We ran r2SCAN on Hf3C2O in P-3m1, trigonal and found that its magnetic moment is 0.00 μB per atom.
When Al3Mg2O6 in I-43m, cubic is calculated with HSE06, the magnetic moment is 0.00 μB per atom.
When MnCoLu2O6 in P21/c, monoclinic is calculated with r²SCAN+U, the magnetic moment is 0.60 μB per atom. Experimentally, it has a saturation moment per atom of 0.6 μB (monoclinic double perovskite, ceramic, in a saturating field, 0.5 K, pulsed-field extraction magnetometry).
We ran r²SCAN+rVV10 on Ga5P3Se3 in Pc, monoclinic and found that its magnetic moment is 0.00 μB per atom.
When Sr2Ga2O5 in Pbca is calculated with r2SCAN, the magnetic moment is 0.00 μB per atom.
When Ag2Zn2FeP3O12 in Cc, monoclinic is calculated with PBEsol, the magnetic moment is 0.00 μB per atom.
We ran r²SCAN+U on V3Fe2NaO8 in P43212, tetragonal and found that its magnetic moment is 0.29 μB per atom.
When Al3RuMn in I4mm, tetragonal is calculated with r2SCAN, the magnetic moment is 0.00 μB per atom.
We ran r2SCAN on SnPbO3 in P63mc, hexagonal and found that its magnetic moment is 0.00 μB per atom.
When Ir5Si3 in Pbam is calculated with r2SCAN, the magnetic moment is 0.00 μB per atom.
We ran r2SCAN on PtZnSn in F-43m and found that its magnetic moment is 0.00 μB per atom.
We ran r2SCAN on Ru3HoB2 in P6/mmm, hexagonal (remark: 4f moments left out) and found that its magnetic moment is 0.00 μB per atom.